{"compound": "monoclinic MgWAg2", "space_group": "P2/m", "method": "r2SCAN", "volume per atom [Å3/atom]": 17.0}
{"compound": "monoclinic CsFeO2", "space_group": "P2_1", "method": "r2SCAN+U", "volume per atom [Å3/atom]": 20.3}
{"compound": "CuCo2Se3", "space_group": "P-3m1", "method": "r2SCAN+rVV10", "volume per atom [Å3/atom]": 17.4}
{"compound": "orthorhombic VNi3P3", "space_group": "Pbam", "method": "r2SCAN+rVV10", "volume per atom [Å3/atom]": 12.3}
{"compound": "orthorhombic Ti3Ru2Ir3Si2O20", "space_group": "Cmm2", "method": "r2SCAN+U", "volume per atom [Å3/atom]": 9.9}
{"compound": "monoclinic ScGaO", "space_group": "Pc", "method": "r2SCAN", "volume per atom [Å3/atom]": 14.3}
{"compound": "MgFeAs", "space_group": "P4/nmm", "method": "r2SCAN", "volume per atom [Å3/atom]": 16.2}
{"compound": "In2SbSe5", "space_group": "C2/m", "system": "no spin", "method": "r2SCAN+rVV10", "volume per atom [Å3/atom]": 26.2}
{"compound": "monoclinic Zr5Al3C2", "space_group": "P2_1/m", "method": "r2SCAN", "volume per atom [Å3/atom]": 17.2}
{"compound": "trigonal BiCuTiO4", "space_group": "P3", "method": "r2SCAN+rVV10", "volume per atom [Å3/atom]": 12.8}
{"compound": "monoclinic Pd3Ga2O6", "space_group": "C2/m", "method": "r2SCAN", "volume per atom [Å3/atom]": 12.3}
{"compound": "KAl2SbO6", "space_group": "P1", "method": "r2SCAN", "volume per atom [Å3/atom]": 11.7}
{"compound": "rhombohedral Fe8Si", "space_group": "R-3", "method": "r2SCAN", "volume per atom [Å3/atom]": 11.6}
{"compound": "Sr2Fe3PoO6", "space_group": "P42/mmc", "method": "r2SCAN", "volume per atom [Å3/atom]": 19.8}
{"compound": "orthorhombic Rb3CoO2", "space_group": "Pnma", "method": "r2SCAN", "volume per atom [Å3/atom]": 24.3, "experiment": "volume = 24.55 Å³/atom (diffraction)"}
{"compound": "orthorhombic ScHfSi", "space_group": "Amm2", "method": "r2SCAN", "volume per atom [Å3/atom]": 20.1}
{"compound": "orthorhombic Lu2Co3NiTl2", "space_group": "Pmm2", "method": "r2SCAN", "volume per atom [Å3/atom]": 17.7}
{"compound": "orthorhombic LiAlH4", "space_group": "Pnc2", "method": "r2SCANh", "volume per atom [Å3/atom]": 8.3, "experiment": "LiAlH4 (P21/c): volume = 11.47 Å³/atom (diffraction)"}
{"compound": "orthorhombic YAl4N5", "space_group": "Pmn2_1", "method": "r2SCAN", "volume per atom [Å3/atom]": 11.3}
{"compound": "orthorhombic Y2Sc3Ni3", "space_group": "Pbcm", "method": "r2SCAN", "volume per atom [Å3/atom]": 20.3}
{"compound": "MnGeTeO6", "space_group": "P321", "method": "r2SCAN+U+rVV10", "volume per atom [Å3/atom]": 10.8}
{"compound": "orthorhombic Ge3MoN4", "space_group": "Pmc2_1", "method": "r2SCAN", "volume per atom [Å3/atom]": 12.7}
{"compound": "triclinic Mn2Au3Sb3", "space_group": "P-1", "method": "r2SCAN+rVV10", "volume per atom [Å3/atom]": 21.9}
{"compound": "VO2", "space_group": "P42/m", "method": "r2SCAN+U", "volume per atom [Å3/atom]": 9.9, "experiment": "VO2 (P21/c): volume = 9.84 Å³/atom (diffraction)"}
{"compound": "orthorhombic CoPdZrO6", "space_group": "Pca2_1", "method": "r2SCAN+U", "volume per atom [Å3/atom]": 10.1}
{"compound": "TiGeMoS4", "space_group": "P1", "method": "r2SCAN+rVV10", "volume per atom [Å3/atom]": 19.1}
{"compound": "orthorhombic Co3Ni", "space_group": "Pmmn", "method": "r2SCAN", "volume per atom [Å3/atom]": 10.6}
{"compound": "trigonal Ni2MnTe2", "space_group": "P-3m1", "method": "r2SCAN", "volume per atom [Å3/atom]": 19.4}
{"compound": "triclinic Zn2HfGeO6", "space_group": "P-1", "method": "r2SCAN", "volume per atom [Å3/atom]": 11.7}
{"compound": "tetragonal CoZn", "space_group": "P4/mmm", "method": "r2SCAN", "volume per atom [Å3/atom]": 12.1}
{"compound": "monoclinic YBiSnO6", "space_group": "P2_1/c", "method": "r2SCAN+rVV10", "volume per atom [Å3/atom]": 12.9}
{"compound": "monoclinic Rh2Si3Bi", "space_group": "P2_1/m", "method": "r2SCAN", "volume per atom [Å3/atom]": 18.1}